{"formula": "Cr4CdO7", "sg": "C2/c, no. 15", "xc": "r2SCAN", "magnetic moment per atom [Bohr magnetons per atom]": 1.00}
{"formula": "VTiO4", "sg": "I-4m2, no. 119", "case": "uniaxial strain ε = +1.2% along [001]", "xc": "PBEsol", "magnetic moment per atom [Bohr magnetons per atom]": 0.17}
{"formula": "Ti2CoMgO6", "sg": "R3, no. 146", "case": "uniaxial strain ε = +2.4% along [1-100]", "xc": "PBE", "magnetic moment per atom [Bohr magnetons per atom]": 0.30}
{"formula": "Pd3Fe", "sg": "Pm-3m", "case": "on the lattice of Ni3Fe", "xc": "r2SCAN", "magnetic moment per atom [Bohr magnetons per atom]": 1.07, "experiment": "unstrained Pd3Fe (Cu3Au type, Pm-3m): saturation moment per atom = 1 μB (approximate value)"}
{"formula": "Lu2FeLaO6", "sg": "Amm2, no. 38", "xc": "PW91", "magnetic moment per atom [Bohr magnetons per atom]": 0.50}
{"formula": "FeCl2", "sg": "R-3m", "case": "+1.5% biaxial strain in the (0001) plane", "xc": "r2SCAN", "magnetic moment per atom [Bohr magnetons per atom]": 1.33, "experiment": "unstrained FeCl2 (R-3m): saturation moment per atom = 1.467 μB (single crystal, in a saturating field, 4.2 K, saturation magnetisation above the metamagnetic transition)"}
{"formula": "Al9Fe3Y", "sg": "C2/m, no. 12", "xc": "PBE", "magnetic moment per atom [Bohr magnetons per atom]": 0.25}
{"formula": "HgFe2N2O8", "sg": "Fddd, no. 70", "xc": "r2SCAN", "magnetic moment per atom [Bohr magnetons per atom]": 0.00}
{"formula": "FeVNa2O4", "sg": "C2, no. 5", "xc": "r2SCAN", "magnetic moment per atom [Bohr magnetons per atom]": 0.86}
{"formula": "MoCrS6", "sg": "P4/mmm, no. 123", "case": "at 4 GPa", "xc": "LDA", "magnetic moment per atom [Bohr magnetons per atom]": 0.06}
{"formula": "barium iron niobate (Ba2FeNbO6)", "sg": "P4/mmm, no. 123", "case": "+3.6% uniaxial deformation along [001], cell otherwise fixed", "xc": "AM05+U", "remark": "not the ground state", "magnetic moment per atom [Bohr magnetons per atom]": 0.50}
{"formula": "C15 Co2Nb", "case": "(001) biaxial strain, ε = +1.5%", "xc": "PBE", "magnetic moment per atom [Bohr magnetons per atom]": 0.14}